| Compound | Space group | Case | lab value | Theory | Remark | Result |
|---|---|---|---|---|---|---|
| Ba3La | Fm-3m | - | - | WC | - | heat of formation 0.11 eV/atom |
| AlBi2In | P-4m2 | constrained to the InAlSb2 lattice | - | hybrid DFT (HSE06) | - | computed energy gap 0.00 eV |
| C2N4Si | Pn-3m | - | - | r2SCAN+D4 | - | lowest zone-centre optic mode frequency (negative when imaginary) -78.15 cm^-1; direction-averaged optical dielectric constant 2.474; polarization-averaged long-wavelength refractive index 1.573; birefringence n_∥ − n_⊥ relative to the optic axis 0.000 |
| C2SSiTi4 | P-6m2 | - | - | PET-OMat-S (machine-learned potential) | - | elastic stiffness constant C44 140.3 GPa; Poisson's ratio (Voigt–Reuss–Hill average) 0.218; speed of sound (longitudinal, polycrystalline) 8.573 km/s; transverse wave speed c_T in a polycrystalline solid 5.145 km/s; elastic Debye temperature θ_D 725.0 K |
| Bi4Hg2SiSn | I-4 | - | - | SevenNet-0 (machine-learned potential) | - | Voigt–Reuss–Hill shear modulus 4.57 GPa; E_VRH 13.05 GPa; elastic stiffness constant C11 36.51 GPa; elastic stiffness constant C12 28.58 GPa; elastic stiffness constant C13 26.92 GPa; elastic stiffness constant C33 35.27 GPa |
| MoSi2-type PdZr2 | I4/mmm | - | - | PET-OMat-S (machine-learned potential) | - | lowest zone-centre optic mode frequency (negative when imaginary) 114.4 cm^-1 |
| Ga3InY4 | P4/mmm | - | - | DFT-PBEsol | without LO-TO splitting | highest Γ-point phonon frequency 208 cm^-1 |
| Ni2ReTi3 | P4/mmm | under uniaxial strain of +1.5% in the [100] direction | - | hybrid DFT (HSE06) | - | computed energy gap 0.00 eV |
| Pb3Se2Te2Zn | R3m | - | - | PET-MAD-S 1.6 (machine-learned potential) | without LO-TO splitting | highest Γ-point phonon frequency 152 cm^-1 |
| Zn4Pb2Se4TeS | Cm | - | - | PET-MAD-S 1.6 (machine-learned potential) | without LO-TO splitting | highest Γ-point phonon frequency 326 cm^-1 |
| AlAsIn2N2 | P3m1 | constrained to the In2AlN2P lattice | - | DFT (r2SCAN) | without LO-TO splitting | highest Γ-point phonon frequency 755 cm^-1 |
| GeSi | P3m1 | (0001) in-plane biaxial strain of +3% | Si0.5Ge0.5 (diamond-type random alloy, Fd-3m): highest zone-centre phonon 490 cm⁻¹ (film, 300 K, Raman scattering) | Tersoff (force field) | without LO-TO splitting | highest Γ-point phonon frequency 432 cm^-1 |
| Be2HgTe4Zn | Cm | - | - | hybrid DFT (HSE06) | without LO-TO splitting | highest Γ-point phonon frequency 466 cm^-1 |
| Ga2MgN4Si | I-42m | - | - | hybrid DFT (HSE06) | - | computed minimum direct energy gap 4.400 eV |
| Ag3Cs2H5 | C2/m | - | - | mTASK | - | average electron effective mass 0.88 m₀ |
| AlIn3Se4 | Pm-3m | - | - | DFT-PBEsol | - | heat of formation -0.41 eV/atom |
| Br3ClPdTl2 | Amm2 | - | - | r2SCAN+SOC | - | V/N 33.6 Å^3/atom |
| SiGe3Cl8 | Pm | - | - | HSE06+D3 | - | computed energy gap 2.54 eV |
| AlB2-type titanium diboride | P6/mmm | - | - | DFT (r2SCAN) | doubtful | c-axis Drude plasma frequency 3.520 eV |
| TiIr2Au | P4/mmm | on the lattice of TiIr2Cu | - | hybrid DFT (HSE06) | - | DOS near E_F (about ±0.2 eV) 0.453 states/eV per atom; ⟨v_F⟩ 5.169 10⁵ m/s |
| RuSi | Pnma | on the lattice of NiSi | - | TPSS | - | DOS near E_F (about ±0.2 eV) 0.649 states/eV per atom |
| Ti3Cu | Immm | - | - | DFT-PBEsol | - | DOS near E_F (about ±0.2 eV) 1.504 states/eV per atom; ⟨v_F⟩ 1.999 10⁵ m/s; Voigt–Reuss–Hill shear modulus 29.15 GPa; E_VRH 81.26 GPa; Poisson's ratio (Voigt–Reuss–Hill average) 0.394; speed of sound (longitudinal, polycrystalline) 5.412 km/s |
| Nb2PdSi2 | Immm | -1.5% uniaxial strain along [100] | - | HSE12s | - | DOS near E_F (about ±0.2 eV) 0.239 states/eV per atom; strain-induced change in total energy 2.822 meV atom⁻¹; applied uniaxial stress (σ > 0 for tension) -3.861 GPa |
| GaNi2Pt | I-4m2 | - | - | DFT (r2SCAN) | - | DOS near E_F (about ±0.2 eV) 0.971 states/eV per atom; ⟨v_F⟩ 2.632 10⁵ m/s; spin polarisation of the electronic states near the Fermi level -69.60 %; maximum atom-resolved spin moment 0.601 Bohr magnetons |